Computed values

r2SCAN+rVV10+SOC run on NaLiZnSe2 (space group C2/m), (010) surface, 4.0 Å film (remark: doubtful: it includes the strain energy of another functional's geometry) finished: surface energy = 0.51 J/m2
HSE06 hybrid DFT run on trigonal Ag4AlGa (space group #150) finished: calculated band gap = 0.00 eV
PET-MAD-S 1.6 (machine-learned potential) run on rhombohedral MgHg2ZnTe4 (space group #160) finished: lowest optical phonon at the zone centre (negative if imaginary) = 18.22 cm⁻¹
r2SCAN+SOC run on tetragonal Ru2CuZn9 (space group #123), neutral Zn antisite on the Cu site, 48 atoms per supercell, pure elements as reference (remark: doubtful: it includes the strain energy of another functional's geometry) finished: formation energy = 0.21 eV
PBEsol+SOC run on L12 Pd3Sn, Fe atom occupying a Pd lattice site, 1 in every 24 substituted (remark: doubtful: the moment doesn't fit the electron count, so bands are partly filled on this k-mesh) finished: net spin moment of the cell = 3.094 μB, largest spin moment on one atom = 2.940 μB, largest orbital moment on one atom, in size = 0.219 μB
AM05 run on monoclinic AlInGaTe3 (space group #12) (remark: doubtful: it includes the strain energy of another functional's geometry) finished: formation energy = -0.22 eV/atom
r2SCAN+SOC run on monoclinic Nb3B4 (space group #12), Cd atom occupying a Nb lattice site (7-fold site), 1 in every 15 substituted (remark: doubtful: it includes the strain energy of another functional's geometry) finished: substitution energy = 3.92 eV
HSE06 hybrid DFT run on hexagonal MgScNi (space group #189), (10-10) facet, film thickness 12.1 Å finished: work function = 3.41 eV
rev-vdW-DF2 run on NbMo2Se2Te4 (space group P3m1) finished: density of states within about 0.4 eV of the Fermi level = 0.508 states/eV per atom
r2SCAN meta-GGA run on tetragonal Cd5SSe4 (space group #119), (100) facet, film thickness 6.4 Å finished: electron affinity = 4.01 eV
N12 run on tetragonal SrMg2Ir2 (space group #139), (100) facet, film thickness 8.7 Å finished: work function = 3.43 eV
DFT (PBEsol) run on tetragonal Mg8Bi (space group #139), (001) facet, film thickness 8.9 Å (remark: doubtful) finished: density of states within about 0.2 eV of the Fermi level = 0.519 states/eV per atom
r2SCAN meta-GGA run on rhombohedral LaFeSi2 (space group #166), (11-20) facet, film thickness 5.9 Å (remark: doubtful) finished: calculated band gap = 0.00 eV
r2SCAN meta-GGA run on orthorhombic Cu2GeSe3, Te atom occupying a Se lattice site (next to 2 Cu and 2 Ge), 1 in every 15 substituted finished: lattice constant a = 3.997 Å, lattice constant b = 11.77 Å, lattice constant c = 5.583 Å, mean distance from the doped site to its 4 nearest neighbours = 2.603 Å, change in volume per atom = 1.481 %
r2SCAN meta-GGA run on tetragonal FeGa4Al (space group #140) finished: formation energy = -0.06 eV/atom
HSE06 hybrid DFT run on Zn2SiO4 (space group I-42d), Bi substituting for Zn, 1 in 8 finished: calculated widest gap near the Fermi level = 3.802 eV, calculated gap between filled and empty levels = 0.000 eV [measured: undoped Zn2SiO4 (willemite, R-3): band gap 5.4 eV]
HSE06 hybrid DFT run on orthorhombic inverse perovskite Sr3SiO, (001) facet, film thickness 14.1 Å finished: electron affinity = 1.46 eV
r2SCAN+D3(BJ)-ATM run on monoclinic InAlTe2S (space group #8) finished: hole mass (harmonic mean over directions) = 0.426 m_e, energy of mixing from InAlS3 and InAlTe3 in the Cmc21 structure = 57.92 meV/atom
LAK run on orthorhombic PtSn4 (space group #68) finished: calculated band gap = 0.00 eV [measured: band gap 0 eV (orthorhombic PtSn4 type, metallic, no gap)]
optB88-vdW run on YInO3 (space group P63cm) (remark: doubtful: it includes the strain energy of another functional's geometry) finished: formation energy = -2.87 eV/atom
mBJ run on trigonal Ga2SiGeO6 (space group #157) finished: hole mass (harmonic mean over directions) = 1.236 m_e
vdW-DF3-opt1 run on trigonal HfTi2Se6 (space group #162) finished: calculated band gap = 0.00 eV
M11-L run on monoclinic Ag3LaGa2O6 (space group #12) (remark: doubtful) finished: hole mass (harmonic mean over directions) = 1.558 m_e
rev-vdW-DF2 run on triclinic Re2STe3 (space group #2) finished: calculated widest gap near the Fermi level = 0.421 eV, calculated gap between filled and empty levels = 0.421 eV